cubic Si7Ge [#215], antimony incorporated on the germanium sublattice (Sb_Ge), 1 out of 4; r2SCAN; lattice constant a 5.486 Å; average distance from the dopant site to its 4 nearest neighbors 2.572 Å; change in average atomic volume 1.175 %
trigonal AlBN2 [#156], lead incorporated on the aluminum sublattice (Pb_Al), 1 out of 9; vdW-DF-C09 (remark: doubtful: it includes the strain energy of another functional's geometry); substitution energy E_sub 9.07 eV
tetragonal GaInTe5 [#82]; PBEsol (remark: doubtful); static k value 25.4
hexagonal GaS [#187], 2D form, 1 layer thick; LDA; electron affinity (EA) 3.81 eV
trigonal AlInPSb [#156]; PBEsol; volume per atom 27.2 Å3/atom
Co6Ni2SiGe3 [Pm]; SCAN; calculated electronic band gap 0.00 eV
trigonal Nb4Ta2C3 [#164]; SevenNet-l3i5 (machine-learned potential); single-crystal elastic constant C44 66.67 GPa; VRH Poisson's ratio 0.326
(10-10) trigonal AlSc2N3 surface [#164], thickness t = 10.8 Å; r2SCAN; calculated Eg^dir 1.232 eV
hexagonal Bi4KO6I [#191]; PBEsol; lattice constant a 6.026 Å; lattice constant c 9.639 Å; ρ 6.013 g/cc; average nearest-neighbor distance ⟨dNN⟩ 2.353 Å; average distance from K to its 12 nearest neighbors 3.455 Å
trigonal Ge7Si [#156]; PBEsol; lattice constant a 3.993 Å; lattice constant c 13.05 Å
3R-MoS2 [R3m], sheet, 4 layers; vdW-DF2 (remark: doubtful); VBM depth below vacuum 5.69 eV; vs observed: MoS2 (2H monolayer, P63/mmc): ionisation energy 6.02 eV (monolayer, UPS)
orthorhombic SnGeSi2O8 [#47], neutral silicon vacancy (V_Si) (site 2 of 2), periodic cell with 36 atoms; PBEsol; average outward movement of the atoms coordinating the defect site 0.174 Å; largest displacement of a host atom 0.241 Å
Sc2InGaO6 [P-3m1]; MACE-MPA-0+D3(BJ) (machine-learned potential); formation energy per atom -2.70 eV per atom
trigonal MoNbC2 [#164]; PBEsol; density of states within about 0.4 eV of the Fermi energy 0.585 states/eV per atom
MgCdS2 [R3m]; r2SCAN; lattice constant a 4.080 Å; lattice constant c 19.96 Å; ρ 3.476 g/cc; average nearest-neighbor distance ⟨dNN⟩ 2.471 Å; shortest interatomic distance 2.442 Å
(001) tetragonal PdSi surface [#129], thickness t = 10.1 Å; PBE; average nearest-neighbor distance ⟨dNN⟩ 2.455 Å; slab thickness between the outermost nuclei 8.174 Å; shortest interatomic distance 2.392 Å